{"formula": "rhombohedral Zn3CdHfO6", "sg": "R3m, No. 160", "xc": "MACE-MPA-0 (machine-learned potential)", "V/N [Å3/atom]": 13.5}
{"formula": "cubic Hf3Pt", "sg": "Pm-3n, No. 223", "xc": "PET-OMat-S (machine-learned potential)", "lowest zone-centre optic mode frequency (negative when imaginary) [cm-1]": 68.56}
{"formula": "monoclinic ZrTi2VC4", "sg": "C2/m, No. 12", "case": "-2.4% (001) biaxial strain", "xc": "DFT-r2SCAN", "remark": "doubtful: the average over energy may be far from the value at the Fermi level itself, and can even change the other way", "density of states N(E) averaged over approximately EF ± 0.2 eV [states/eV per atom]": 0.262}
{"formula": "orthorhombic BaPdF5", "sg": "Immm, No. 71", "xc": "DFT-r2SCAN", "density of states N(E) averaged over approximately EF ± 0.2 eV [states/eV per atom]": 0.087}
{"formula": "orthorhombic YbNiIn2", "sg": "Cmcm, No. 63", "case": "under uniaxial strain of -3% in the [010] direction", "xc": "DFT-PBEsol", "V/N [Å3/atom]": 19.9, "experiment": "unstrained YbNiIn2 (Cmcm): volume 21.08 Å³/atom (diffraction)"}
{"formula": "tetragonal NpCo2Si2", "sg": "I4/mmm, No. 139", "xc": "HSE12", "remark": "not the ground state", "density of states N(E) averaged over approximately EF ± 0.2 eV [states/eV per atom]": 0.257, "spin polarization P close to the Fermi level [%]": 44.65, "maximum site-projected spin moment [Bohr magnetons]": 3.179}
{"formula": "triclinic FeCo3Pd", "sg": "P1, No. 1", "case": "Cm configuration", "xc": "DFT-r2SCAN", "V/N [Å3/atom]": 12.0}
{"formula": "CdO", "sg": "Fm-3m", "case": "-0.8% biaxial strain in the (001) plane", "xc": "DFT-r2SCAN", "density of states N(E) averaged over approximately EF ± 0.2 eV [states/eV per atom]": 0.040, "energy difference ΔE with respect to the unstrained lattice [meV/atom]": 1.259, "⟨σ∥⟩ (tension positive) [GPa]": -1.917}
{"formula": "B2 TiRu", "sg": "Pm-3m", "case": "+4.5% shear strain between [110] and [001]", "xc": "DFT-r2SCAN", "reflectance at 589 nm [%]": 59.46, "real part of the complex refractive index at 589 nm": 5.600, "589 nm extinction coefficient": 3.420, "real part of the complex refractive index at 193 nm": 0.851, "193 nm extinction coefficient": 2.862}
{"formula": "monoclinic Au8In2Sb", "sg": "C2/m, No. 12", "xc": "SevenNet-0 (machine-learned potential)", "E_form [eV/atom]": -0.10}
{"formula": "monoclinic C6H3Cl2NO2", "sg": "P2_1/m, No. 11", "case": "under 2 GPa pressure", "xc": "r2SCAN+D3(BJ)", "remark": "doubtful: two programs disagree under rVV10", "electron band mass [m0]": 2.08}
{"formula": "trigonal La2Pd6In", "sg": "P-3m1, No. 164", "xc": "SevenNet-0 (machine-learned potential)", "K0 [GPa]": 92}
{"formula": "trigonal NbTa2SiC4", "sg": "P3m1, No. 156", "xc": "DFT-PBEsol", "K0 [GPa]": 213}
{"formula": "Pb2FeSbO6", "sg": "Fm-3m", "xc": "DFT-r2SCAN", "remark": "not the ground state", "E_form [eV/atom]": -1.50}
{"formula": "tetragonal YPd5Te", "sg": "P4/mmm, No. 123", "xc": "DFT-PBEsol", "density of states N(E) averaged over approximately EF ± 0.2 eV [states/eV per atom]": 0.396}
{"formula": "WMo2S6", "case": "2D form, under an in-plane biaxial strain of +4.5%", "xc": "DFT-PBEsol", "electron affinity (EA) [eV]": 4.85}
{"formula": "Ba2BiTaO6", "sg": "C2/m", "case": "+0.75% uniaxial strain along [001]", "xc": "DFT-PBEsol", "median optical transition energy [eV]": 6.283, "energy difference ΔE with respect to the unstrained lattice [meV/atom]": 0.409, "σ_uniaxial (tensile > 0) [GPa]": 1.246}
{"formula": "trigonal Pb3Nb2HfO9", "sg": "P-3m1, No. 164", "xc": "DFT-r2SCAN", "E_form [eV/atom]": -2.34}
{"formula": "monoclinic C2P2O6S2", "sg": "C2/c, No. 15", "case": "under 6 GPa pressure", "xc": "HSE06+D3", "remark": "doubtful: two programs disagree under rVV10", "electron band mass [m0]": 1.01}
{"formula": "monoclinic C2H6Cl2SO", "sg": "P2_1, No. 4", "case": "under 6 GPa pressure", "xc": "PBEsol+D3", "V/N [Å3/atom]": 9.5}
{"formula": "cubic FeNbF6", "sg": "Fm-3m, No. 225", "case": "without spin polarization", "xc": "vdW-DF2", "remark": "doubtful: it includes the strain energy of another functional's geometry", "energy relative to the ferromagnetically initialized state [meV per Fe atom]": 1956}
{"formula": "2H-CuGaO2", "sg": "P6_3/mmc, No. 194", "xc": "DFT-PBEsol", "lowest zone-centre optic mode frequency (negative when imaginary) [cm-1]": 54.32}
{"formula": "triclinic Ta2V2CrRh", "sg": "P-1, No. 2", "xc": "mBEEF", "remark": "doubtful: it includes the strain energy of another functional's geometry", "energy relative to the Amm2 ordering [meV/atom]": 20.76}
{"formula": "tetragonal MnNiCd6", "sg": "I4/mmm, No. 139", "case": "under 12 GPa pressure", "xc": "DFT (LDA)", "calculated VBM–CBM gap [eV]": 0.00}
{"formula": "scheelite-type SrMoO4", "sg": "I41/a", "case": "at 4 GPa", "xc": "HSE06+BSE", "EB of the lowest-lying direct exciton [eV]": 1.681, "excitation energy of the lowest-lying bright excitonic state [eV]": 4.003, "RI at 589 nm (incl. excitons)": 1.988, "experiment": "SrMoO4 (scheelite, I41/a) at ambient pressure: refractive index 1.94 (single crystal)"}
{"formula": "tetragonal Zn3SeTe2", "sg": "I-4m2, No. 119", "xc": "Stillinger-Weber (force field)", "K0 [GPa]": 67}
{"formula": "monoclinic Fe10CoPd", "sg": "C2/m, No. 12", "case": "under uniaxial strain of +2% in the [010] direction", "xc": "DFT-r2SCAN", "lattice constant a [Å]": 8.170, "b-axis length [Å]": 5.865, "cell parameter along the c axis [Å]": 6.405, "crystal density [g/cm³]": 8.264, "average nearest-neighbor distance ⟨dNN⟩ [Å]": 2.470, "minimum first-shell coordination distance d_min of Fe [Å]": 2.443}
{"formula": "In2SSe2", "sg": "Immm", "xc": "DFT-r2SCAN", "E_form [eV/atom]": -0.60}
{"formula": "orthorhombic Ti3TaC3", "sg": "Cmcm, No. 63", "case": "-0.8% (010) biaxial strain", "xc": "PET-MAD-S 1.6 (machine-learned potential)", "energy difference ΔE with respect to the unstrained lattice [meV/atom]": 2.050, "⟨σ∥⟩ (tension positive) [GPa]": -3.525}
{"formula": "rhombohedral In2Al5As4Sb3", "sg": "R3m, No. 160", "xc": "DFT-HSE06", "calculated lowest direct band-gap energy E_dir [eV]": 0.344}
{"formula": "LaIr2Zn2", "sg": "I4/mmm", "case": "+1.8% shear strain between [100] and [001]", "xc": "BLYP", "calculated VBM–CBM gap [eV]": 0.00}
{"formula": "cubic InTe", "sg": "Fm-3m, No. 225", "case": "under uniaxial strain of -2.4% in the [111] direction", "xc": "r2SCAN-L", "density of states N(E) averaged over approximately EF ± 0.2 eV [states/eV per atom]": 0.517, "Fermi-surface average of vF [10⁵ m/s]": 8.659, "energy difference ΔE with respect to the unstrained lattice [meV/atom]": 1.508, "σ_uniaxial (tensile > 0) [GPa]": -0.832}